Sc2GaAlO6 (Cm), under uniaxial strain of -1% in the [010] direction; r²SCAN+D3(BJ)-ATM; volume 10.8 Å³/atom
HfSnO4 (R-3m), at 7.5 GPa; vdW-DF-cx; volume 10.8 Å³/atom
MoAl (Cmmm), under uniaxial strain of +4.5% in the [100] direction; PET-OMat-S (machine-learned potential); volume 15.4 Å³/atom
GaAlAsBi (I2_12_12_1), under biaxial strain of -2% in the (001) plane; DFT (LDA); volume 25.6 Å³/atom
Fe2O3 (R-3c), under biaxial strain of +1.6% in the (0001) plane; rigid-ion Morse (force field); volume 9.7 Å³/atom; vs experiment: unstrained Fe2O3 (R-3c): volume 10.06 Å³/atom (diffraction)
bcc Ta; DFT-r2SCAN; volume 18.1 Å³/atom; vs experiment: volume 18.01 Å³/atom (diffraction)
Zr4VCr2N7 (C2/m); MACE-MPA-0 (machine-learned potential); volume 10.9 Å³/atom
TaNb2CN2 (Imm2), under biaxial strain of +1% in the (010) plane; PET-OMat-S (machine-learned potential); volume 11.4 Å³/atom
InGaN2 (P3m1), under uniaxial strain of +1.5% in the [1-100] direction; revPBE+D3(BJ); volume 13.5 Å³/atom
Au2Pt (P6_3/mmc); DFT-PBEsol; volume 16.6 Å³/atom
InGa3AlN5 (Cm), under uniaxial strain of +2% in the [100] direction; GFN1-xTB (tight binding); volume 13.7 Å³/atom
B3 TiC; PET-OMAD-S (machine-learned potential); volume 12.9 Å³/atom; vs experiment: TiC (Fm-3m): volume 10.13 Å³/atom (diffraction)
PtPd2NiSi4 (Pm); r²SCAN+rVV10; volume 14.1 Å³/atom
TiTa (Cmmm); SevenNet-l3i5 (machine-learned potential); volume 17.6 Å³/atom
TaNb3V2N6 (P3m1); DFT-r2SCAN; volume 10.1 Å³/atom
cubic perovskite BaMoO3 (Pm-3m); DFT-PBEsol; volume 12.9 Å³/atom